Simulation summary

We ran LDA on a P dopant on a S site (3-fold site) in Bi3S4 (R-3m) (1 out of 16) and found that its substitution energy is 0.60 eV. We ran HSE06 on the (001) surface of ScCuGa2 (Cmcm) (film thickness 9.5 Å) and found that its work function is 4.29 eV. We ran HSE06 on a neutral vacancy on the Zn sublattice (site 1 of 2) in Rb2Zn3O4 (C2/c) (36-atom supercell, elemental reference states) (remark: doubtful: it includes the strain energy of another functional's geometry) and found that its formation energy is 5.64 eV. We ran r2SCAN on the (010) surface of Y4AlCl5 (C2/m) (film thickness 7.5 Å) and found that its mean distance to the nearest neighbour is 2.693 Å, its distance between the film's outermost nuclei is 6.925 Å and its shortest distance between two atoms is 2.635 Å. We ran HISS on the (010) surface of V3Cu (Cmmm) (film thickness 3.9 Å) (remark: doubtful: it includes the strain energy of another functional's geometry) and found that its surface energy is 2.37 J/m². We ran rVV10 on a two-dimensional (2D) nanosheet of NbCo2Te3 (P21/m) (2 layers thick) and found that its mean distance to the nearest neighbour is 2.587 Å, its height between the outermost atoms is 10.91 Å and its mean spacing of the layers is 6.979 Å. We ran r2SCAN on Cu substituting for Al (next to 3 C) in Al6C3N2 (R-3m) (4.17% Cu) (remark: doubtful: the moment doesn't fit the electron count, so bands are partly filled on this k-mesh) and found that its net spin moment of the cell is 0.875 μB and its largest spin moment on one atom is 0.196 μB. When a neutral vacancy on the N sublattice (site 1 of 4) in ordered Hf2.5Zr0.5N2O3 (Cm) (32-atom supercell, elemental reference states) is calculated with HSE06 (remark: doubtful: it includes the strain energy of another functional's geometry), the formation energy is 4.93 eV. We ran PBEsol on an In dopant on an Ag site (next to 2 Ag and 11 Co) in Co5NiAg2 (Cm) (1 out of 6) and found that its density of states within about 0.4 eV of the Fermi level is 1.071 states/eV per atom, its spin polarisation near the Fermi level is -65.38 %, its net spin moment of the cell is 25.9 μB and its largest spin moment on one atom is 1.700 μB. We ran PBEsol on a Zr dopant on a Nb site (3-fold site) in hexagonal perovskite Ba5Nb4O15 (1 out of 4) and found that its substitution energy is 1.39 eV. When LiAlSe2 (I-42d) is calculated with HSE06, the computed band gap is 3.97 eV. When LiAlSe2 (Pna21) is measured, the band gap is 3.6 eV (powder, optical band gap). We ran HSE06 on YZn2Ga (P63/mmc) and found that its computed band gap is 0.00 eV.